First-principles data

AlNbNi6 in Pm-3m was studied in r2SCAN, where its bulk modulus K equals 217 GPa.
The (01-12) surface of Cs4Mg3GeI12 in R-3m (another cut) was studied in r2SCAN+rVV10, where its E_surf equals 0.26 J/m^2.
Within the RPA on parting layers (on PBEsol's orbitals, with vdW-DF3-opt2's spacing and relaxation), PbSe2Sn in Cm is found to have a RPA exfoliation energy of 32.1 meV/Å².
Cs16F42H4La8ORb8(110) in P1 was studied in r2SCAN (remark: perhaps lowered by a distortion), where its E_surf equals 0.25 J/m^2.
Within HSE06, CuO4ScZn2 in P-3m1 is found to have a calculated energy gap of 2.77 eV.
Within r2SCAN, AlFS in P-6m2 is found to have a bulk modulus K of 101 GPa.
Ga3LiNaNi2(0001) in R3m (no spin) was studied in r2SCAN, where its E_surf equals 0.26 J/m^2.
Within r2SCAN, Mg22SnTe24 in Pmm2 is found to have a calculated energy gap of 0.96 eV.
Co2F6Sr(10-11) in P-31m was studied in r2SCAN, where its ionisation energy equals 5.20 eV.
MnAs2 in Pnnm was studied in r2SCAN, where its volume equals 18.5 Å³/atom.
AuHf2(PO4)3 in C2 was studied in r2SCAN, where its G-modulus equals 47 GPa and its elastic modulus equals 124 GPa.
Within r2SCAN, Lu2O5Ti in Cmcm is found to have an E_f of -3.62 eV per atom.
Within r2SCAN, Co3AlO6 in R3 is found to have a net spin moment of 0.00 μB per atom.
Ac5P4RbTe2(01-13) in P-3m1 was studied in r2SCAN, where its E_surf equals 0.56 J/m^2.
Within r2SCAN+rVV10, AsCaRb in P4/nmm is found to have a G-modulus of 12 GPa and an elastic modulus of 31 GPa.
N3Nb2Ta in P-62m was studied in r2SCAN, where its bulk modulus K equals 303 GPa.
Within r2SCAN+U, α-Cu3O8V2(1-10) is found to have an E_surf of 0.60 J/m^2.
Within r2SCAN, MgO6PdSm2 in P21/c (remark: 4f moments left out) is found to have a net spin moment of 0.00 μB per atom.
Ru3Sb in P63/mmc was studied in r2SCAN, where its mass density equals 11.67 g/cm^3, its decomposition energy ΔEd (compound minus competing phases) equals 336 meV atom⁻¹, its cohesive energy per atom equals 5.13 eV per atom and its DOS(EF) equals 0.97 per eV per atom.
Within PBEsol, SbZr3 in P42/n is found to have a volume of 22.4 Å³/atom.
CdInAlSnN4 in I-4 was studied in r2SCAN, where its G-modulus equals 67 GPa and its elastic modulus equals 176 GPa.
Within r2SCAN, BiCu6O8 in Fm-3m is found to have a bulk modulus K of 139 GPa.
The (0001) surface of Mn5Si3 in P63/mcm was studied in RPBE (remark: on (0001), next to Mn and Si), where its RPBE activation energy for N2 dissociation from the gas phase equals 1.24 eV, its RPBE transition-state energy for N2 dissociation equals 1.24 eV and its RPBE dissociative adsorption energy of N2 (adjacent fragments) equals -0.36 eV.
CN2Zn in I-4m2 was studied in HSE06, where its volume equals 13.3 Å³/atom. Experiment gives CN2Zn (I-42d) a volume of 13.16 Å³/atom (293 K, diffraction).
Within PET-MAD, the (012) surface of Ir8Ge7B in Pm is found to have a ΔE_ads of undissociated H2O (relaxed and computed with an ML potential) of -0.44 eV.
Within the study of doping limits (r2SCAN, against HSE06's band edges), Al4As4MgS in R3m is found to have an EF − EV at the p-type doping limit of 0.00 eV, an n-type doping limit below the CBM of 0.06 eV and a max(n-type doping limit below CBM, p-type doping limit above VBM) of 0.06 eV.
Ba3Cu4 in R-3m was studied in rev-vdW-DF2, where its E_f equals -0.10 eV per atom.
Within r2SCAN, CdMnSiO5 in C2/c is found to have a G-modulus of 75 GPa and an elastic modulus of 193 GPa.
Hg2Al2Hf9N6 in P-3m1 was studied in r2SCAN, where its area-averaged γ of the equilibrium crystal shape (ECS) equals 1.42 J/m^2, its proportion of the equilibrium particle surface occupied by the dominant facet type equals 42 %, its Wulff shape flatness equals 1.71, its elongation of the equilibrium crystal shape equals 1, its Wadell sphericity of the Wulff polyhedron equals 0.86 and its formation energy of a 5 nm nanoparticle equals -1.124 eV per atom.
A neutral O vacancy in orthorhombic LaGaO3 in Pnma (O-rich) was studied in HSE06, where its energy of formation equals 5.46 eV.
Al4Ge3O12 in C2/c was studied in r2SCAN, where its bulk modulus K equals 157 GPa.
BCuF6 in C2/m (double counting: following, kelvin: 600) was studied in r2SCAN+DMFT at 600 K, where its relative DMFT spectral weight of the magnetic ions at the poorer gap edge (taken as 0 for no gap or a gap set by a wide band) equals 50 %.